monoclinic BaTi₅O₁₁ in P2₁/c; HSE06 hybrid DFT (remark: of the electrons alone, at long wavelengths); refractive index (RI): 2.21; birefringence δ: 0.0611
RbCoF3 in Pm-3m, on the r2SCAN+U structure; HSE06 hybrid DFT (remark: on the structure from r²SCAN+U, of the electrons alone, at long wavelengths); refractive index (RI): 1.54; birefringence δ: 0.000 [measured: refractive index 1.504 (powder, at 589 nm, grain immersion)]